First-principles data

HI₃O₉Sr (P2₁/c, monoclinic), with r2SCAN cell and atomic positions; an optimally tuned hybrid with spin-orbit coupling; calculated band-gap energy: 5.5 eV
perovskite potassium magnesium trifluoride (Pm-3m, cubic); DFT-PBE; ion-clamped dielectric constant: 2.07 [lab value: electronic permittivity = 1.85 (single crystal, infrared reflectivity at room temperature)]
bcc tungsten; SCAN; polycrystalline shear modulus G: 157 GPa; E (polycrystalline average): 407 GPa; isotropic Poisson ratio ν: 0.294; elastic constant C11: 570 GPa; elastic constant C12: 210 GPa; elastic constant C13: 210 GPa [lab value: shear modulus = 150 GPa (soft), Young's modulus = 400 GPa (wire), Poisson's ratio = 0.27 (298 K, typical handbook value, wrought metal), C11 = 522.39 GPa (cubic, single crystal, 297 K), C12 = 198 GPa (cubic, single crystal, 293 K)]
Fe2VSn (Fm-3m); r²SCAN+rVV10; cell volume per atom: 14 A^3/atom [lab value: volume = 13.23 Å³/atom (diffraction)]
rock-salt yttrium monosulfide; DFT-HSE06; lattice constant a: 5.504 Å [lab value: a = 5.496 Å (cubic)]
yttrium iron garnet (YIG); B3LYP; net magnetic moment μ: 0.2 Bohr magnetons per atom [lab value: saturation moment per atom = 0.25 μB (garnet, approximate value)]
orthorhombic α-copper thiocyanate; DFT-HSE06; lattice constant a: 6.749 Å; b: 11.008 Å; lattice parameter c: 7.326 Å [lab value: a = 6.662, b = 10.994, c = 7.224 Å (diffraction, on the paper's own axes)]
B2 GdRh; r²SCANh; lattice constant a: 3.454 Å [lab value: a = 3.443 Å (CsCl type)]
barium magnesium fluoride (Cmc2₁, orthorhombic); optB86b-vdW; incompressibility: 59 GPa [lab value: bulk modulus = 60.65 GPa (orthorhombic, 293 K, adiabatic, Hill average of single-crystal constants, ultrasonic pulse)]
tetragonal sodium thiophosphate (P-42₁c, tetragonal); DFT-HSE06 (remark: without LO-TO splitting); highest Γ-point phonon frequency: 576 1/cm [lab value: highest zone-centre phonon = 570 cm⁻¹ (powder, 100 K, Raman)]
orthorhombic lead hafnate (Pbam, orthorhombic); vdW-DF-cx; cell volume per atom: 14 A^3/atom [lab value: volume = 14.10 Å³/atom (100 K, diffraction)]
Ba(N3)2 (P21/m); PBE0; cell volume per atom: 16 A^3/atom
L21 AlNbNi₂; MS2; cell volume per atom: 13 A^3/atom
ytterbium hexaboride (Pm-3m, cubic); r²SCAN0; cell volume per atom: 10 A^3/atom
orpiment (diarsenic trisulfide); rev-vdW-DF2; cell volume per atom: 23 A^3/atom [lab value: volume = 23.14 Å³/atom (diffraction)]
chalcopyrite ZnSiP2 (I-42d); r²SCAN, Reuss's bound at 300 K; incompressibility: 91 GPa [lab value: bulk modulus = 97.5 GPa (powder)]